crystal; space group; method; result; observed
orthorhombic Cs2MnV2O6Cl2; Cmm2; r2SCAN+U; "density 3.56 g cm⁻³; energy relative to competing phases 4 meV/atom"; -
tetragonal Nd2InGe2; P4/mbm; r²SCAN; volume 24.8 Å3/atom; volume = 24.30 Å³/atom (diffraction)